Hg3Te4Zn [I-42m] by the study of doping limits (r2SCAN+rVV10, against HSE06's band edges) -> EC − EF at the n-type doping limit -0.31 eV, p-type Fermi level limit above Ev -0.44 eV
V3Rh2 [I4/mmm], (001) surface by RPA, on RPBE's structures -> E_ads(H) from the RPA -0.25 eV, ΔE_ads of CO at the RPA level -1.22 eV, RPA relative adsorption energy Ead(H) − Ead(CO) 0.96 eV
BaLa2ZnS5 [I4/mcm] by r2SCAN -> mass density 4.86 g/cc, decomposition energy ΔEd (compound minus competing phases) -8 meV/atom, cohesive energy of the solid 5.07 eV per atom
BiLiSn3Te5 [R3m] by r2SCAN+rVV10 -> Wulff shape elongation 1, Wulff shape sphericity Ψ 0.94
GaO6Ru2 [P321] by r2SCAN -> mass density 6.69 g/cc, decomposition energy ΔEd (compound minus competing phases) 40 meV/atom, cohesive energy of the solid 4.95 eV per atom, DOS at the Fermi level 0.20 per eV per atom
K2Ca2Si2O7 [P63/mcm] by DD-RSH-CAM -> calculated excess of the smallest direct bandgap over the fundamental bandgap at the DD-RSH-CAM level 0.00 eV
RuSi3Zr3 [Pnma] by r2SCAN -> magnetic moment 0.00 μ_B/atom
CuLaSi(10-13) surface [P63/mmc] by PBEsol -> workfunction 2.87 eV
TaSe3 (tantalum triselenide) [P21/m], (100) surface by rev-vdW-DF2 -> workfunction 5.57 eV
FeMnSi [Pnma] by r2SCAN -> mass density 6.28 g/cc, decomposition energy ΔEd (compound minus competing phases) -24 meV/atom, cohesive energy of the solid 4.54 eV per atom, DOS at the Fermi level 0.29 per eV per atom
BaNd2NiO5 [Immm] by HSE06 -> formation energy per atom -2.84 eV per atom
Ca3Ga2P4 [C2/c] by r2SCAN -> formation energy per atom -1.05 eV per atom
GaPtSn [P4/nmm] by r2SCAN+rVV10 -> γ (most stable face and termination) 0.77 J m⁻², WF of the most easily formed facet in its most stable termination 4.35 eV
1T-ZrS2 [P-3m1] by r2SCAN -> magnetic moment 0.00 μ_B/atom
Al4SiC4 [P63mc] by DD-RSH-CAM -> calculated excess of the smallest direct bandgap over the fundamental bandgap at the DD-RSH-CAM level 0.73 eV
stannite copper zinc germanium sulfide by r2SCAN -> high-frequency dielectric constant ε∞ (r2SCAN) 7.87 [experimental value: Cu2ZnGeS4 (phase not stated): electronic permittivity = 6.3 (Sellmeier extrapolation to infinite wavelength, spectroscopic ellipsometry)]
Ba7Cu24O32Sr [Fmmm] by r2SCAN+U -> V/N 14.8 Å^3/atom
Ba2O6TeZn [Fm-3m] by r2SCAN+rVV10 -> formation energy per atom -2.29 eV per atom
Ge2Re(20-1) surface [C2/m] by RPBE -> specific surface energy 1.02 J m⁻²
Cu3TaTe4 (copper tantalum telluride) [P-43m], temperature: 300, doping: 20 by a constant relaxation time in r2SCAN with spin-orbit coupling -> n-type Seebeck coefficient S (CRTA, n = 10²⁰ cm⁻³, T = 300 K) -224 uV/K, Seebeck coefficient at room temperature and a hole concentration of 10²⁰ cm⁻³ in the constant relaxation time approximation 104 uV/K
RhScSi2 [Pnma] by r2SCAN+rVV10 -> modulus of elasticity in shear 97 GPa, E-modulus 240 GPa
CaGaSn [P63/mmc] by r2SCAN -> magnetic moment 0.00 μ_B/atom
Fe2Co2Al [I4/mmm] by r2SCAN -> modulus of elasticity in shear 109 GPa, E-modulus 276 GPa
Au4Cu3(103) surface [I4/mmm] by r2SCAN -> workfunction 4.77 eV
Cu3SiO4 [Cccm] by r2SCAN+U+rVV10 -> V/N 12.3 Å^3/atom
Ca2MgO3 [P-3m1] by an estimate of Ce³⁺'s light (r2SCAN+U ΔSCF and a learned potential's force constants) -> predicted Stokes shift ΔS of the Ce³⁺ activator 0.28 eV, estimated FWHM of each of the two Ce³⁺ emission bands at room temperature 223 meV
Pm2Eu [I4/mmm] by r2SCAN -> incompressibility 26 GPa
Zr3Te2S4 [C2/m] by HSE06 -> V/N 28.8 Å^3/atom
Cu4RbS3 [P4/mmm] by r2SCAN -> V/N 17.9 Å^3/atom
Mg16TiSn15As16P16 [C2] by HSEsol -> magnetic moment 0.00 μ_B/atom
Mg3N3OP(110) surface [Pmn21] by r2SCAN+rVV10 -> specific surface energy 1.74 J m⁻²
B2 iron monosilicide by r2SCAN -> modulus of elasticity in shear 139 GPa, E-modulus 355 GPa [experimental value: FeSi (P213): shear modulus = 116.5 GPa (ultrasonic interferometry with synchrotron X-rays), Young's modulus = 312 GPa (polycrystal, 273 K, flexural resonance)]